Simulation summary

crystal & space group & case & measured & theory & remark & volume [Å³/atom] \\
\hline
Ba10 Br4 Cl1 P5 & #166 & - & - & PET-OMat-S (machine-learned potential) & - & 38.0 \\
In2GaP3 & Cm & - & - & MACE-MPA-0 (machine-learned potential) & - & 24.7 \\
scandium tantalate & #2 & +0.5% uniaxial strain along [100] & - & GGA-PBEsol & - & 10.8 \\
InGaPAs & P3m1 & - & - & GGA-PBEsol & - & 24.0 \\
SiGe & Iba2 & +2.4% biaxial strain in the (001) plane & - & GGA-PBEsol & - & 20.1 \\
Br2 Cs3 I1 & #187 & - & - & GGA-PBE & - & 53.6 \\
half-Heusler ScNiSb & - & - & - & r²SCAN & - & 18.7 \\
Ni2 Pb2 Pr1 & #129 & - & - & GGA-PBE & - & 21.8 \\
Al7 Ni1 & #139 & +1.2% biaxial strain in the (001) plane & - & PET-OMAD-S (machine-learned potential) & - & 15.2 \\
Ag1 Rb2 Sb1 & #63 & -0.8% biaxial strain in the (100) plane & - & GGA-PBEsol & - & 36.1 \\
Al1 C1 Mo1 Ti1 & #164 & +3% biaxial strain in the (0001) plane & - & PET-OMat-S (machine-learned potential) & - & 14.2 \\
Ag1 Au1 Pt2 & #10 & -1.5% biaxial strain in the (001) plane & - & PET-OMat-S (machine-learned potential) & - & 16.2 \\
lead iron tantalate & #225 & +3% uniaxial strain along [111] & - & SevenNet-l3i5 (machine-learned potential) & not the ground state & 13.3 \\
4H-zinc sulfide & - & +1.6% biaxial strain in the (0001) plane & unstrained ZnS (4-layer polytype, P63mc): volume = 19.81 Å³/atom (diffraction) & PET-MAD-S 1.6 (machine-learned potential) & - & 20.0 \\
bixbyite yttrium oxide & - & -0.5% biaxial strain in the (001) plane & unstrained Y2O3 (Ia-3): volume = 14.91 Å³/atom (diffraction) & GGA-PBE & - & 15.1 \\
Mo1 W1 & #67 & +3% biaxial strain in the (100) plane & - & GGA-PBEsol & - & 16.2 \\
C1 Si7 & #156 & -0.8% uniaxial strain along [11-20] & - & PET-MAD-S 1.6 (machine-learned potential) & - & 17.5 \\
tellurium & #221 & - & Te (P3121): volume = 33.94 Å³/atom (diffraction) & GGA-PBE & - & 32.7 \\
copper germanium telluride & #44 & -2% biaxial strain in the (100) plane & - & PET-OMat-S (machine-learned potential) & - & 27.0 \\
disodium hydrogen phosphate & #4 & -1% uniaxial strain along [010] & - & GGA-PBEsol & - & 11.4 \\
sodium alanate & #137 & - & NaAlH4 (I41/a): volume = 11.92 Å³/atom (diffraction) & GGA-PBEsol & doubtful & 12.6 \\
B4 La2 Pt3 Ru3 & #191 & -3% biaxial strain in the (10-10) plane & - & PET-OMat-S (machine-learned potential) & - & 13.7 \\
B2 nickel monoaluminide & - & +2% uniaxial strain along [111] & unstrained NiAl (Pm-3m): volume = 11.96 Å³/atom (diffraction) & GGA-PBE & - & 12.3 \\
Ba3 In2 O6 & #139 & -2.4% uniaxial strain along [001] & unstrained Ba3 In2 O6 (I4/mmm): volume = 17.29 Å³/atom (diffraction) & GGA-PBE & - & 17.9 \\
Li2 O6 Sn1 W1 & #83 & at 5 GPa & - & PET-OMAD-S (machine-learned potential) & - & 10.9 \\
o-hafnium oxide & #29 & - & HfO2 (P21/c): volume = 11.53 Å³/atom (diffraction) & MACE-MPA-0 (machine-learned potential) & - & 11.2 \\
Ge2 Pb1 Si1 & #156 & -0.8% uniaxial strain along [1-100] & - & GGA-PBEsol & - & 25.9 \\
CoNi3Si4 & Pm & - & - & CHGNet 0.3.0 (machine-learned potential) & doubtful: it relaxed to a cell whose proportions differ from the given one's by over 8% & 12.0 \\
SiC & Cm & -0.8% uniaxial strain along [010] & unstrained SiC (27-layer polytype, R3m): volume = 10.34 Å³/atom (diffraction) & GGA-PBEsol & - & 10.8 \\
β-quartz germanium dioxide & #180 & - & GeO2 (P42/mnm): volume = 9.23 Å³/atom (diffraction) & MACE-MPA-0 (machine-learned potential) & - & 16.8 \\
rock salt lanthanum nitride & #225 & +1% biaxial strain in the (001) plane & unstrained LaN (Fm-3m): volume = 18.30 Å³/atom (diffraction) & GGA-PBEsol & - & 18.3 \\
L12 NaPb3 & - & - & volume = 29.13 Å³/atom (diffraction) & GGA-PBE & - & 30.1 \\